formula	space group	measured	method	mean plasma energy ħω_p [eV]
antiperovskite Co₃SnN	-	-	r2SCAN, from the Fermi surface	3.08
Cs₂PdSn₆	P-62m	-	r2SCAN+rVV10, from the Fermi surface	2.93
Zr₅TlSb₂	I4/mcm	-	r2SCAN+rVV10, from the Fermi surface	2.59
WMo₃C₄	P-6m2	-	r2SCAN, from the Fermi surface	3.91
Ca2HgGa	Fm-3m	-	r2SCAN, from the Fermi surface	6.02
LaB5C	P4mm	-	r2SCAN, from the Fermi surface	6.30
CaPtAl	Pnma	-	r2SCAN, from the Fermi surface	4.15
BaCu₆P₂	I4/mmm	-	r2SCAN+rVV10, from the Fermi surface	4.65
K₂MoAs₂	R-3	-	r2SCAN, from the Fermi surface	1.86
Fe2N	P63/mmc	-	r2SCAN, from the Fermi surface	1.82
Y₃Pd₂Si₃	Cmcm	-	r2SCAN+rVV10, from the Fermi surface	2.58
LaNi₂Sn₂	P4/nmm	-	r2SCAN, from the Fermi surface	4.31
Rb₂Cd₃InAs₄	Cm	-	r2SCAN+rVV10, from the Fermi surface	1.83
LuIrC	P4/mmm	-	r2SCAN+rVV10, from the Fermi surface	6.70
L12 MnPt3	Pm-3m	-	r2SCAN, from the Fermi surface	6.06
NiCuAl₂	Fm-3m	-	r2SCAN, from the Fermi surface	7.23
Zr₄ReGa₃	I4/mcm	-	PBE, from the Fermi surface	2.33
Pb₂Ta₃S₆	P-3m1	-	r2SCAN, from the Fermi surface	4.23
SrPdP	P6₃/mmc	-	r2SCAN, from the Fermi surface	4.87
MoRuSi	Pnma	-	r2SCAN, from the Fermi surface	2.25
Ni₄Bi₁₃I₆	Immm	-	r2SCAN+rVV10, from the Fermi surface	2.43
NbNi₄	I4/m	-	PBE, from the Fermi surface	2.82
PtBe₁₂	I4/mmm	-	r2SCAN+rVV10, from the Fermi surface	4.20
SrLaNi₃As₃O	P4/nmm	-	PBEsol, from the Fermi surface	3.47
Rh3InPb2	P6/mmm	-	r2SCAN+rVV10, from the Fermi surface	4.59
Ba6AuInN2	P-6m2	-	r2SCAN, from the Fermi surface	2.14
Ac2BiPo	P4/mmm	-	r2SCAN, from the Fermi surface	3.71
BaAg₂Bi₂	P4/nmm	-	r2SCAN, from the Fermi surface	3.94
ScCoSn	Pnma	-	r2SCAN, from the Fermi surface	3.93
LaAlSi	I41md	plasma energy = 1.49 eV (single crystal, 295 K, infrared reflectivity)	r2SCAN, from the Fermi surface	1.43
ThPaPt2	P21/c	-	PBEsol, from the Fermi surface	2.13
Mo3Re	Fm-3m	-	r2SCAN, from the Fermi surface	8.56